Calculated properties

- SrFe2O4 (Cm): r2SCAN+U formation energy from the elements -2.0 eV atom⁻¹
- LiVO2F (Cc): r2SCAN+U+rVV10 formation energy from the elements -2.7 eV atom⁻¹
- Yb5Pt2 (C2/c): r2SCAN formation energy from the elements -0.9 eV atom⁻¹
- SrF (P4/mmm): PBE formation energy from the elements -1.9 eV atom⁻¹
- GdO(OH) (R3m): r2SCAN+rVV10 formation energy from the elements -2.7 eV atom⁻¹
- Sm2(CN2)3 (C2/m): r2SCAN formation energy from the elements -0.9 eV atom⁻¹
- Rh2Pt6B (Fm-3m): r2SCAN formation energy from the elements 0.0 eV atom⁻¹
- TiCu4 (I4/m): PBE formation energy from the elements -0.1 eV atom⁻¹ [experiment: TiCu4 (Pnma): formation enthalpy = -27.65 kJ/mol, or -0.05731 eV/atom (calorimetry)]
- Ti4TaSi3 (I4/mcm): PBE formation energy from the elements -0.7 eV atom⁻¹
- NaOH (P2_12_12_1): PBE formation energy from the elements -1.3 eV atom⁻¹ [experiment: NaOH (Cmcm): formation enthalpy = -425.61 kJ/mol (298.15 K)]
- YP5 (P21/m): r2SCAN formation energy from the elements -0.7 eV atom⁻¹
- SrCuAs (P63/mmc): r2SCAN+rVV10 formation energy from the elements -0.9 eV atom⁻¹
- wurtzite MgSe (P63mc): r2SCAN formation energy from the elements -1.5 eV atom⁻¹ [experiment: MgSe (NaCl type (B1), Fm-3m): formation enthalpy = -272 kJ/mol, or -1.41 eV/atom (298 K)]
- Ag2VO2(AsO4) (P-1): r2SCAN formation energy from the elements -1.4 eV atom⁻¹
- U4Ru7As6 (Im-3m): PBE formation energy from the elements -0.6 eV atom⁻¹
- La2Ta4O13 (I4/mmm): r2SCAN formation energy from the elements -3.3 eV atom⁻¹
- CsCl-type CsF (Pm-3m): r2SCAN formation energy from the elements -2.8 eV atom⁻¹ [experiment: CsF (Fm-3m): formation enthalpy = -132.3 kcal/mol (298 K)]
- Cs2TlSrBr5 (Pm): r2SCAN formation energy from the elements -1.9 eV atom⁻¹
- GaVO4 (P-421m), no spin: PBE formation energy from the elements -2.0 eV atom⁻¹
- ScTiN2 (I41/amd): r2SCAN formation energy from the elements -2.0 eV atom⁻¹
- MgCo2Ni2B4 (P4_2mc): r2SCAN formation energy from the elements -0.2 eV atom⁻¹
- LiFeP3O9 (P1): r2SCAN+U formation energy from the elements -2.3 eV atom⁻¹
- RbOH (P4/nmm): r2SCAN formation energy from the elements -1.4 eV atom⁻¹ [experiment: RbOH (P21/m): formation enthalpy = -98.9 kcal/mol (298 K)]
- Ti3Ge (Cmcm): r2SCAN formation energy from the elements -0.5 eV atom⁻¹
- HfZrNiP (P21/m): r2SCAN formation energy from the elements -1.1 eV atom⁻¹
- (C2H8N)2(Br2)Br2 (P-1): r2SCAN+D4 formation energy from the elements -0.3 eV atom⁻¹
- Mn2OF5 (P1): HSE06 formation energy from the elements -2.4 eV atom⁻¹
- Ti7W (P-1): r2SCAN formation energy from the elements 0.1 eV atom⁻¹
- Fe2CoIr (Fm-3m): PBE formation energy from the elements 0.0 eV atom⁻¹
- SeCl4 (I-43m): r2SCAN+D4 formation energy from the elements -0.5 eV atom⁻¹ [experiment: SeCl4 (C2/c): formation enthalpy = -0.3903 eV/atom (298 K)]
- CsCuCdTe2 (I-4m2): r2SCAN formation energy from the elements -0.7 eV atom⁻¹
- CdInGaS4 (R3m): HSE06+D3 formation energy from the elements -0.7 eV atom⁻¹